Simulation summary

With PBE, we obtain for cubic Ag1 Sn3 in Pm-3m, cubic (remark: doubtful) a near-Fermi-level density of states (DOS, window half-width ≈ 0.2 eV) of 0.386 states/eV per atom. In experiments on YNbO4 (C2/c), the volume is 12.36 Å³/atom (diffraction). Calculations on fergusonite yttrium niobate with PBE yield a V/N of 12.6 Å³ per atom.